Simulation summary

According to r²SCAN, La₂IrZn₃ (Cm, No. 8) has a formation energy of -0.5 eV per atom.

At the r2SCAN+rVV10 level, realgar (As4S4) (P21/c) shows a volume of 25 Å³ per atom. Experimentally, it has a volume of 24.95 Å³/atom (293 K, diffraction).

According to r²SCAN, Ag₈MnGa₇O₁₆ (C2/m, No. 12) has a bulk modulus of 158 GPa.

According to the study of a defect in DD-RSH-CAM (with r2SCAN's lattice and size correction), interstitial Xe in wurtzite ZnO (P63mc) has a defect's donor level by DD-RSH-CAM, below the conduction-band bottom of 0.94 eV and a defect's deepest level by DD-RSH-CAM, from the nearer band edge of 1.86 eV.

At the r2SCAN+rVV10 level, RbMo₃Te₃ (12-30) (P6₃/m, No. 176) shows a work function of 3.6 eV.

According to r2SCAN+rVV10, CsAu₄Bi₁₂ (Im-3, No. 204) has a shear modulus of 16 GPa and a Young's modulus of 43 GPa.

At the r²SCAN level, AuSn₃Se₂ (I4/mmm, No. 139) shows a density of 7.82 g/cm³, a cohesive energy of 3.34 eV/atom and a states at Fermi level of 0.27 per eV per atom.

According to r2SCAN+rVV10, K₃OCl (100) (Pnma, No. 62) has a surface energy of 0.3 J/m².

At the r2SCAN+rVV10 level, Cu₂ZnSnTe₃Se (203) (P1, No. 1) shows a surface energy of 0.5 J/m².

According to r²SCAN, Ag16ZnBe7Ge8S32 (I-4) has a Debye mean of the sound speeds of 2.44 km/s, a highest sound speed in any direction of 5.07 km/s, a lowest sound speed in any direction of 1.78 km/s, an acoustic impedance of a polycrystal of 21.1 MRayl and a least lattice thermal conductivity at 300 K by Cahill's model of 0.64 W/(m K).

According to r2SCAN+rVV10, AsSe₂ (C2/m, No. 12) has a formation energy of -0.1 eV per atom.

At the r²SCAN level, Pd₄Si (Cmmm, No. 65) shows a volume of 15 Å³ per atom.

According to r2SCAN+rVV10, Al₁₁O₁₅N (110) (P1, No. 1) (remark: may be polar) has a surface energy of 2.0 J/m².

At the r²SCAN level, Mg₂Si₂As₃P (C2, No. 5) shows a bulk modulus of 69 GPa.

At the r²SCAN level, NiAs-type ScTe (P6₃/mmc, No. 194) shows a volume of 26 Å³ per atom.

According to the study of a defect (r2SCAN+rVV10, against HSE06's band edges), a Ni_In center in Ba₄In₂Te₂Se₅ (P4/mbm, No. 127) has a defect's formation energy in mid-gap, under the growth that favours it of 0.65 eV.

At the r²SCAN level, CaBe2Ge2-type LaNi₂As₂ shows a volume of 17 Å³ per atom.

According to r²SCAN, Ho₃ZnN (Pnma, No. 62) has a volume of 21 Å³ per atom.

At the r²SCAN level, CoTiO3 (R32) shows a largest atomic moment of 2.47 μB, a magnetisation of 0.00 T and a lead of parallel spins over the best other order of -17 meV per magnetic atom. When CoTiO3 (R-3) is measured, the ordered moment is 3.08 μB (for Co, at 1.5 K, by neutron diffraction, on a powder).

At the r2SCAN+rVV10 level, a Mgᵢ center in ordered CdTe₀.₂Se₀.₈ (P3m1, No. 156) shows a change of the cell's net moment with one Mg atom added of 0.00 μB.

At the learned potential, on a structure that it relaxed and DFT didn't level, Ni₅Zn₂Sb (114) (I4/mmm, No. 139) (slab: large) shows an adsorption energy of H by a learned potential, on a structure that it relaxed and DFT didn't of -0.787 eV.

According to HSE06's gap, shifted by Allen-Heine-Cardona theory (r2SCAN) and a learned potential's expansion (of a structure that only it relaxed), rhombohedral Al₄C₃ has a band gap at 300 K, with r2SCAN's phonons of 1.85 eV.

At the r²SCAN level, Mg32MoPt16Sn15 (P1) shows a volume of 19 Å³ per atom.

According to r²SCAN, interstitial B in Hf5Zr2N2 (C2/m) has a binding energy of one added B atom of 1.43 eV, a volume that one added B atom takes up of 6.0 Å³ and a change of the cell's net moment with one B atom added of 0.00 μB.

According to r2SCANh, Ba₇CaSn₁₂O₃₂ (Cm, No. 8) has a theoretical band gap with spin-orbit coupling of 3.68 eV, a density of 5.94 g/cm³ and an energy above competing phases of 58 meV/atom.

According to r²SCAN, a Niᵢ center in FeAl₆ (Cmcm, No. 63) has a binding energy of one added Ni atom of 0.24 eV, a volume that one added Ni atom takes up of 10.9 Å³ and a change of the cell's net moment with one Ni atom added of 0.00 μB.

At the r2SCAN+rVV10 level, Hf₆Zr₃N (130) (Cmc2₁, No. 36) shows a work function of 3.2 eV.

According to HSE06, BaCaTi2O6 (P4/mmm) has a theoretical band gap of 3.3 eV.

According to HSE06, TlMgCl₃ (Pnma, No. 62) has a theoretical band gap of 5.3 eV.

At the r2SCAN+rVV10 level, chalcopyrite AgAlS₂ (102) shows a surface energy of 0.8 J/m².

According to a fit to the RPA's screening (on r2SCAN's bands), Cd2SeS (Pna21) has an inverse range of the screening of 1.19 Å⁻¹.

According to r²SCAN, defect chalcopyrite HgGa2Te4 (I-4) has a shear modulus of 18 GPa and a Young's modulus of 45 GPa.